Simulation summary

HSE06 hybrid DFT predicts that Cu₂AgSbTe₄ [I4̄2m, tetragonal] ((110) biaxial strain, ε = +0.75%) (remark: doubtful) has a calculated direct gap E_g,dir of 0.303 eV.
B1WC predicts that CdLiKS₂ [I4̄m2, tetragonal] (lattice parameters set to KLiZnS₂ values) has a calculated direct gap E_g,dir of 3.253 eV.
SOGGA gives Zn₅MgSe₆ [P3m1, trigonal] a calculated direct gap E_g,dir of 1.316 eV.
HSE06 hybrid DFT predicts that AlBN₂ [Cm, monoclinic] ((001) biaxial strain, ε = +0.75%) has a calculated direct gap E_g,dir of 4.795 eV.
HSE06 hybrid DFT predicts that tetragonal silicon disulfide (uniaxially strained by +1.5% along [110]) has a calculated direct gap E_g,dir of 4.394 eV.
HSE06 hybrid DFT gives LuYLi₂SeS₃ [Pm, monoclinic] a calculated direct gap E_g,dir of 2.793 eV.
HSE06+D3(BJ) predicts that AcMgSiBr [R3̄m, rhombohedral] (lattice parameters set to MgAcGeBr values) has a calculated direct gap E_g,dir of 1.510 eV.
HSE06+D3(BJ) gives HfPtSSe3 [Pm] a calculated direct gap E_g,dir of 1.125 eV and a hole eff. mass (directional harmonic avg.) of 0.442 mₑ.
HSE06 hybrid DFT predicts that ScGaN2 [P2/m] (on the lattice of ScAlN2) has a calculated direct gap E_g,dir of 2.446 eV.
M08-SO predicts that Pb₅SrS₆ [C2/m, monoclinic] (at 1.5 GPa) has a calculated direct gap E_g,dir of 3.269 eV.
HSE06 hybrid DFT predicts that NiPdAg2O4 [P2/m] (-1% biaxial strain in the (001) plane) has a calculated direct gap E_g,dir of 1.327 eV.
r2SCAN meta-GGA gives HgMg₄O₅ [I4/m, tetragonal] a calculated direct gap E_g,dir of 2.594 eV.
evGW0@r2SCAN predicts that wurtzite BeO [P63mc] has a calculated direct gap E_g,dir of 11.21 eV. When it is measured, the band gap is 10.6 eV.
SCAN0 predicts that B₃N₂P [R32, rhombohedral] has a calculated direct gap E_g,dir of 4.040 eV.
HSE06 hybrid DFT gives AlGaS₃ [R3c, rhombohedral] a calculated direct gap E_g,dir of 2.722 eV.
B1WC gives MgZnSe2 [P3m1] (-3% uniaxial strain along [0001], other dimensions held) a calculated direct gap E_g,dir of 2.625 eV.
HSE06 hybrid DFT predicts that Ga₆AsP₃Sb₂ [P1, triclinic] has a calculated direct gap E_g,dir of 1.319 eV.
HSE06 hybrid DFT predicts that AlCaAsO [P6₃mc, hexagonal] has a calculated direct gap E_g,dir of 3.209 eV and a hole eff. mass (directional harmonic avg.) of 0.325 mₑ.
HSE06 hybrid DFT gives GaInN₂ [P4̄m2, tetragonal] (at 5 GPa) a calculated direct gap E_g,dir of 1.523 eV. In the lab, In0.5Ga0.5N (alloy, wurtzite, P63mc) shows a band gap of 1.75 eV (film, 295 K, optical absorption).
MS-B86bl predicts that Hg₃MgSeTe₃ [R3m, rhombohedral] (remark: doubtful: the gap is so narrow that the bands may be crossed or inverted) has a calculated direct gap E_g,dir of 0.072 eV.
HSE06 hybrid DFT gives titanium orthosilicate (TiSiO₄) [Cmmm, orthorhombic] a calculated direct gap E_g,dir of 2.675 eV and a hole eff. mass (directional harmonic avg.) of 1.724 mₑ.
r2SCAN meta-GGA gives ZnMgSSe [R3m, rhombohedral] ((101̄0)-plane biaxial strain: +3%, cell clamped out of plane) a calculated direct gap E_g,dir of 1.921 eV.
DD-RSH-CAM gives AlGa₂N₃ [C222₁, orthorhombic] a calculated direct gap E_g,dir of 4.456 eV. In experiments on AlGa2N3 (alloy, P63mc), the band gap is 4.09 eV (film, photoluminescence peak).
optB86b-vdW gives cadmium sulfate (CdSO₄) [Pmn2₁, orthorhombic] (lattice parameters set to MgSO₄ values) a calculated direct gap E_g,dir of 4.059 eV.